DFT results

* BiS2 (C2/m): r2SCAN+rVV10 (remark: without LO-TO splitting) highest Γ-point phonon frequency 465 cm-1
* monoclinic CrCl3: r2SCAN+U+rVV10 (remark: without LO-TO splitting) highest Γ-point phonon frequency 378 cm-1
* CuRuF7 (Imma): r2SCAN (remark: without LO-TO splitting) highest Γ-point phonon frequency 710 cm-1
* FeSn2(CN)6 (P-3): r2SCAN+rVV10 (remark: without LO-TO splitting) highest Γ-point phonon frequency 2187 cm-1
* SrCaMnF6 (P312): r2SCAN+U (remark: has imaginary modes; without LO-TO splitting) highest Γ-point phonon frequency 417 cm-1
* YCuS2 (P3m1): r2SCAN (remark: without LO-TO splitting) highest Γ-point phonon frequency 342 cm-1
* Cu2O (Cmcm): r2SCAN (remark: without LO-TO splitting) highest Γ-point phonon frequency 671 cm-1; vs experiment: Cu2O (cuprite, Pn-3m): highest zone-centre phonon 605 cm⁻¹ (single crystal, infrared reflectance with Kramers-Kronig transformation)
* CaSiF6 (Fm-3m): r2SCAN (remark: has imaginary modes; without LO-TO splitting) highest Γ-point phonon frequency 717 cm-1
* MgCdTe2 (Pmc21): r2SCAN+rVV10 (remark: without LO-TO splitting) highest Γ-point phonon frequency 259 cm-1
* RhS2O6F2 (P-1): r2SCAN+rVV10 (remark: without LO-TO splitting) highest Γ-point phonon frequency 1279 cm-1
* C6H6AgClO4 (Cmcm): r2SCAN+rVV10 (remark: without LO-TO splitting) highest Γ-point phonon frequency 3201 cm-1
* NaLa2(CO3)3F (P-6m2): r2SCAN (remark: without LO-TO splitting) highest Γ-point phonon frequency 1488 cm-1
* Sc3Hf5N8 (R-3m): r2SCAN (remark: without LO-TO splitting) highest Γ-point phonon frequency 566 cm-1
* SnGe2O4 (P42/mbc): r2SCAN (remark: without LO-TO splitting) highest Γ-point phonon frequency 657 cm-1
* Sr2TaN3 (C2/c): r2SCAN (remark: without LO-TO splitting) highest Γ-point phonon frequency 955 cm-1
* shandite Ni3Sn2S2: r2SCAN (remark: without LO-TO splitting) highest Γ-point phonon frequency 391 cm-1